Crystal & Space group & Theory & Atomic volume [A^3/atom] & measured \\
\hline
BaGeSi & P213 & PBEsol & 26.1 & - \\
Ti2Ag3 & Cmcm & PBEsol & 16.5 & - \\
cubic perovskite KOsO3 & - & r2SCAN & 11.7 & - \\
CaF2-type platinum dialuminide & - & LDA & 17.0 & volume = 17.20 Å³/atom (diffraction) \\